tetragonal Mo5Si3 (space group I4/mcm) by optB88-vdW => magnetic moment 0.0 μB per atom
hexagonal vanadium diboride by SCAN => magnetic moment 0.0 μB per atom
Nb3Br8 (space group R-3m) by r²SCAN+D3 (remark: in its own antiferromagnetic order) => magnetic moment 0.0 μB per atom
Heusler Co2FeSi by OFR2 => magnetic moment 1.4 μB per atom; vs experiment: saturation moment per atom 1.45 μB (polycrystal, 4.2 K, SQUID magnetometry)
IrO2 (space group P42/mnm) by BEEF-vdW => magnetic moment 0.0 μB per atom
hexagonal holmium manganite (space group P63cm) by SCAN (remark: 4f moments left out) => magnetic moment 0.3 μB per atom
AlB2-type manganese diboride by vdW-DF3-opt2 (remark: in its own antiferromagnetic order) => magnetic moment 0.0 μB per atom; vs experiment: saturation moment per atom 0.19 μB (per Mn atom, corrected for Mn3B4 impurity)
molybdenum diiodide (space group Cmce) by DFT (r2SCAN) => magnetic moment 0.0 μB per atom